Simulation summary

1. C₉H₅N in P1̄, no. 2, +1.5% biaxial strain in the (001) plane: PET-OMAD-S+D3(BJ) (machine-learned potential) V/N 10.6 Å³ per atom [observed: unstrained C9H5N (P-1): volume 11.57 Å³/atom (173 K, diffraction)]
2. Mo₃WSe₁₂ in Cm, no. 8: rev-vdW-DF2 V/N 26.9 Å³ per atom
3. LaMn₃O₄ in Pm3̄n, no. 223: TM V/N 12.2 Å³ per atom
4. TaPtSe₄ in P3̄m1, no. 164: rev-vdW-DF2 V/N 22.2 Å³ per atom
5. Sn₃O in R32, no. 155: MACE-MPA-0 (machine-learned potential) (remark: doubtful: it relaxed to a cell whose proportions differ from the given one's by over 8%) V/N 24.0 Å³ per atom
6. orthorhombic CrB: r2SCAN+rVV10 V/N 8.2 Å³ per atom [observed: volume 8.55 Å³/atom (diffraction)]
7. Ca₄Ti₃O₁₀ in I4/mmm, no. 139: rigid-ion Morse (force field) V/N 11.8 Å³ per atom
8. Zr₄Ta₂SiC₄ in C2/m, no. 12: SevenNet-l3i5 (machine-learned potential) V/N 14.7 Å³ per atom
9. ZrHf₂Al₄ in I4/mmm, no. 139: SG4 V/N 18.7 Å³ per atom
10. InBi in P4/nmm, no. 129: DFT-PBEsol V/N 29.3 Å³ per atom [observed: volume 29.88 Å³/atom (diffraction)]
11. TaNbB₃ in Amm2, no. 38, +1% uniaxial strain along [010]: DFT-PBEsol V/N 9.9 Å³ per atom
12. Sn₃S₂Se₂Te₂ in P3m1, no. 156, P3m1 order with 0% unlike pairs: rev-vdW-DF2 V/N 26.8 Å³ per atom